First-principles data

DFT (r2SCAN) run on AgZn2Al [R-3m, rhombohedral] finished: mass per unit volume = 7.12 g/cm³, formation energy with respect to competing phases = 38 meV atom⁻¹, cohesion energy = 2.35 eV/atom, DOS at the Fermi level = 0.26 per eV per atom
DFT (r2SCAN) run on mullite-type Bi2Ga4O9 finished: atomic volume = 13.0 Å^3/atom; vs measured: volume = 12.95 Å³/atom (300 K, diffraction)
DFT (r2SCAN) run on NaInSeS [R3m, rhombohedral] finished: electronic contribution to the dielectric constant from r2SCAN = 5.93
Eliashberg theory (on r2SCAN's linear response, with PBEsol's spin-orbit correction) run on Th3PaC4 [Fmm2, orthorhombic], spin-orbit: if heavy finished: Tc (iso. Eliashberg, r2SCAN, incl. any SOC correction) = 3.5 K, r2SCAN superconducting critical temperature from the anisotropic Eliashberg equations with any spin–orbit coupling (SOC) correction applied = 3.4 K, λ = 0.56, logarithmic average phonon frequency ω_log = 29.6 meV, Sommerfeld coefficient γ (r2SCAN, SOC-corrected where applicable) = 13.11 mJ/(mol K²), London magnetic penetration depth of the defect-free crystal (r2SCAN plus any SOC correction) = 90 nm
DFT (r2SCAN) run on LuPaO4 [R-3m, rhombohedral] finished: bulk modulus B = 207 GPa
DFT (r2SCAN) run on Sr3Au2Al2O5 [I213, cubic], temperature: 300 finished: κ_lat along the highest-conductivity axis (T = 300 K, r²SCAN) = 0.79 W m⁻¹ K⁻¹, mean κ_lat at 300 K with no phonon–isotope scattering (r2SCAN phonon BTE) = 0.79 W m⁻¹ K⁻¹, relative weight of four-phonon processes in the scattering of heat-conducting phonons at 300 K (r2SCAN Boltzmann transport) = 15.0 %, Λ at κ_cum/κL = 0.5 (r2SCAN phonon BTE, 300 K) = 1.4 nm, BTE-calculated LTC along the a axis at 300 K using r2SCAN = 0.79 W m⁻¹ K⁻¹, r2SCAN lattice thermal conductivity κL in the b direction at 300 K from the phonon Boltzmann equation = 0.79 W m⁻¹ K⁻¹
r2SCAN+rVV10 run on W2Si3As3SeS3(11-25) surface [P-6, hexagonal] (remark: may be polar) finished: E_surf = 1.01 J/m²
DFT (r2SCAN) run on CaAl3(01-18) surface [R-3m, rhombohedral] finished: work function = 3.81 eV
r2SCAN+U run on vanadia (V2O5) [P21/c, monoclinic] finished: magnetization M = 0.00 μB per atom
r2SCANh run on Li2CaTe2 [P-3m1] finished: ΔHf = -1.53 eV/atom
DFT (r2SCAN) run on Ba2YCu [Cmcm, orthorhombic] finished: current spin polarization P (majority minus minority) = 0.00 %, minimum plasma frequency over all directions = 0.61 eV, intraband plasma frequency maximised over crystal directions = 2.03 eV, product of bulk resistivity and electron mean free path = 44.7 10⁻¹⁶ Ω m², resistivity × electron MFP, best axis = 29.6 10⁻¹⁶ Ω m², worst-axis ρλ product = 268.4 10⁻¹⁶ Ω m²
hybrid DFT (HSE06) run on ordered CdSb0.75As0.25 [Pc, monoclinic] finished: calculated lowest direct bandgap = 0.47 eV
hybrid DFT (HSE06) run on ZnGaAsS [Pmm2, orthorhombic] finished: calculated lowest direct bandgap = 1.22 eV
DFT (r2SCAN) run on Nb2CN [R-3m], (10-14) surface finished: E_surf = 1.58 J/m²
DFT-PBEsol run on Sc3Ni2Si7 [Cmmm, orthorhombic] finished: mass per unit volume = 4.22 g/cm³, formation energy with respect to competing phases = 55 meV atom⁻¹, DOS at the Fermi level = 0.30 per eV per atom
DFT (r2SCAN) run on La4MgAl2SiO12 [R-3, rhombohedral] finished: magnetization M = 0.00 μB per atom
G0W0 with the Bethe-Salpeter equation (from r2SCAN) run on (S4)(S6)(As4O6)2 [Cm, monoclinic] finished: calculated Eg^opt (G0W0+BSE) = 1.29 eV, G0W0-BSE energy of the first direct exciton = 1.29 eV, calculated binding energy of the exciton associated with the optical gap = 1.33 eV
DFT (r2SCAN) run on Mg2HfZr3N6 [P63/mmc, hexagonal] finished: atomic volume = 11.6 Å^3/atom
PBEsol+DMFT at 600 K with a fixed double counting run on Ti4V4Fe15Si9 [F-43m, cubic], double counting: fixed, bands: pbesol, kelvin: 600 (remark: sensitive to the assumed scattering) finished: thermoelectric power factor S²σ of the paramagnetic phase at 600 K from DMFT = 18.8 μW/(cm K²)
Meep, on r2SCAN run on Ba2SrOs3Ir3B6 [F222, orthorhombic] finished: 248 nm extinction ratio as a wire-grid polarizer = 28.1 dB, WGP transmission T (λ = 248 nm) = 44 %
DFT (r2SCAN) run on ScFeRh2(100) surface [P4/mmm, tetragonal] finished: E_surf = 2.03 J/m²
r2SCAN+rVV10 run on CsAg4GaSnAs4Se12 [I-4, tetragonal] finished: ΔHf = -0.34 eV/atom
DFT (r2SCAN) run on scheelite-type lead(II) molybdate finished: magnetization M = 0.00 μB per atom
strained cells' stresses (r2SCAN) run on marcasite-type ruthenium diarsenide [Pnnm, orthorhombic], temperature: 300, bands: hse06, carriers: electrons, doping: 19 finished: input longitudinal modulus for the AMSET calculation = 322 GPa
DFT (r2SCAN) run on Mn2OsN [P-6m2, hexagonal] finished: mass per unit volume = 11.92 g/cm³, formation energy with respect to competing phases = 177 meV atom⁻¹, cohesion energy = 5.06 eV/atom, DOS at the Fermi level = 0.57 per eV per atom
DFT (r2SCAN) run on Ta3WSe2 [P4mm] finished: atomic volume = 19.2 Å^3/atom
DFT-PBEsol run on TlTaO3 [Pm-3m, cubic] finished: atomic volume = 13.1 Å^3/atom
a learned potential, on a structure that the potential relaxed and DFT didn't run on VSiB [Cmcm, orthorhombic] finished: MLIP-relaxed volume (no DFT relaxation) = 9.97 Å^3/atom, formation energy from a machine-learning potential on its own relaxed structure without DFT relaxation = -0.530 eV/atom, MLIP energy above competing phases (MLIP-relaxed structure, no DFT relaxation) = 47 meV atom⁻¹
DFT (r2SCAN) run on CdAlGe3Si3AsS(0001) surface [R3m, rhombohedral] (remark: may be polar) finished: E_surf = 0.87 J/m²
DFT (r2SCAN) run on YOF [C2/c] finished: magnetization M = 0.00 μB per atom
DFT (r2SCAN) run on Os2GeSi [P21] finished: magnetization M = 0.00 μB per atom
DFT (r2SCAN) run on Sr2OCl2(010) surface [Ibam, orthorhombic] finished: ionization energy = 5.06 eV